How well do first-principles methods describe EuCu5In (R-3m)?

Lattice constant c. Calculations give 30.56 Å with PBE+U. In the lab it is 30.557 Å.

Volume. Calculations give 15.82 Å³/atom with r2SCAN meta-GGA and 16.73 Å³/atom with PBE+U. Measurements give 16.35 Å³/atom (293 K, diffraction).

Lattice constant a. Calculations give 5.153 Å with PBE+U. Measurements give 5.093 Å (293 K, diffraction).